Calculated properties

According to PBE0@PBE, In₃GaTe₄ (P3m1) has a theoretical bandgap of 1.25 eV.

According to DFT (PBE), Co₁₀B₄CTe (I422) has a theoretical bandgap of 0.00 eV.

At the GLLB-SC level, a sheet of arsenic triselenide (uniaxial strain of +2.4% parallel to the shortest primitive vector) shows a theoretical bandgap of 1.18 eV.

At the DFT-LDA level, P-copper tungsten sulfide shows a theoretical bandgap of 1.16 eV. When Cu2WS4 (I-42m) is measured, the optical gap is 2.1 eV (roughly, at an unstated temperature, by diffuse reflectance, on a powder).

At the GW (G0W0@PBEsol) level, indium(I) iodide (Cmcm) shows a theoretical bandgap of 1.89 eV.

According to DFT (PBEsol), Ta₂Nb₃N₅ (P6̄m2) (-2.25% biaxial strain in (0001), no Poisson relaxation) has a theoretical bandgap of 0.00 eV.

According to HSEsol, titanium dioxide (P6₂22) has a theoretical bandgap of 4.84 eV. Experiment gives TiO2 (phase not stated) a band gap of 3.2 eV (pure).

According to HSE06@PBE, TaSbO₅ (Pm) has a theoretical bandgap of 3.29 eV.